BeCd₂Se₃ in P3m1, #156
functional: DFT (LDA)
cell volume per atom: 23.3 Å³ per atom

Y2PdInSn4 in P4/mmm
functional: PET-OMAD-S (machine-learned potential)
formation enthalpy: -0.62 eV atom⁻¹

cubic hafnia
functional: SevenNet-0 (machine-learned potential)
Debye temperature ΘD from the average sound velocity: 472.0 K
experimental value: HfO2 (P21/c): Debye temperature = 484 K (polycrystal, from elastic constants, from sonic-resonance elastic moduli)

Mo₃W₅ in P2, #3, under an applied pressure of 12 GPa
functional: DFT (r2SCAN)
calculated bandgap: 0.00 eV

NbHfPb₂O₆ in P4/mmm, #123, +4.5% [110]/[001] shear strain
functional: optB88-vdW
DOS within ~0.2 eV of EF: 0.325 states/eV per atom

W₅N₆ in P6₃/mcm, #193
functional: MACE-MPA-0 (machine-learned potential)
cell volume per atom: 10.3 Å³ per atom

TlAlPAs in R3m
functional: DFT (LDA)
formation enthalpy: -0.12 eV atom⁻¹

CuCoMn₂Sb₂ in P-4m2, #115, biaxially strained by +1.5% in the (100) plane
functional: DFT-PBEsol
DOS within ~0.2 eV of EF: 0.288 states/eV per atom
DOS spin polarization near EF: 90.21 %
largest atomic spin magnetic moment: 3.612 Bohr magnetons
E_strain: 4.121 meV per atom
mean in-plane stress σ∥ (positive = tensile): 2.659 GPa

SnGeSSe, sheet
functional: HSEsol
remark: doubtful
electron affinity (EA): 3.73 eV

PbZnNCl in P3m1
functional: DFT (LDA)
calculated smallest direct gap: 1.681 eV

In₂LiNaSe₄ in C222₁, #20
functional: DFT-PBEsol
remark: without LO-TO splitting
top zone-centre optical mode: 316 cm^-1

HfZr2Ti2N5 in R3m, -0.75% biaxial strain in the (0001) plane
functional: DFT-PBEsol
DOS within ~0.2 eV of EF: 0.359 states/eV per atom
mean in-plane stress σ∥ (positive = tensile): -3.803 GPa

Cd2SnSiO6 in R3
functional: MACE-MPA-0+D3(BJ) (machine-learned potential)
remark: without LO-TO splitting
top zone-centre optical mode: 669 cm^-1

W₈TiHf₃ in R3m, #160, uniaxial strain ∥ [0001]: -1.6%
functional: PET-OMat-S (machine-learned potential)
E_strain: 3.887 meV per atom
σ (uniaxial, tension positive): -4.269 GPa

Fe₄MnV in P-6m2, #187, biaxially strained by +3% in the (0001) plane
functional: rev-vdW-DF2
remark: doubtful: the average over energy may be far from the value at the Fermi level itself, and can even change the other way
DOS within ~0.4 eV of EF: 1.365 states/eV per atom
DOS spin polarization near EF: -2.00 %

ZrTi₄N₅ in R-3m, #166
functional: PET-OMat-S (machine-learned potential)
wavenumber of the lowest-lying optical phonon at the Brillouin zone centre (negative if imaginary): 116.1 cm^-1

GeSnN₂ in R-3m, #166
functional: SevenNet-l3i5 (machine-learned potential)
cell volume per atom: 12.9 Å³ per atom

TiLaO₂S in P4/mmm, #123, under an applied pressure of 4 GPa
functional: DFT-PBE
relative volume change: -2.885 %

strontium subnitride (Sr₂N) in R-3m, #166, uniaxial strain ∥ [0001]: +1.6%
functional: PET-OMAD-S (machine-learned potential)
wavenumber of the lowest-lying optical phonon at the Brillouin zone centre (negative if imaginary): 102.0 cm^-1

CdCaCl₄ in C2/m, #12
functional: PET-OMat-S+D3(BJ) (machine-learned potential)
bulk modulus B0: 19 GPa

Co2NiCu2 in R3m, -1.5% biaxial strain in the (0001) plane
functional: DFT (LDA)
net magnetic moment μ: 0.71 μB/atom

Ti₂PbBaO₆ in I4mm, #107
functional: DFT (LDA)
remark: doubtful: it includes the strain energy of another functional's geometry
formation enthalpy: -3.04 eV atom⁻¹

SnGeO₄ in Cmmm, #65, under an applied pressure of 7.5 GPa
functional: DFT-PBEsol
a: 6.378 Å
lattice parameter b: 6.471 Å
lattice parameter c: 3.034 Å
volumetric mass density: 6.773 g cm⁻³
mean distance to the closest neighbouring atom: 1.911 Å
d_min(Ge–first shell): 1.864 Å

In5GaP6 in P3m1, -1.5% uniaxial strain along [0001]
functional: PET-OMat-S+D3(BJ) (machine-learned potential)
E_strain: 1.926 meV per atom
σ (uniaxial, tension positive): -1.661 GPa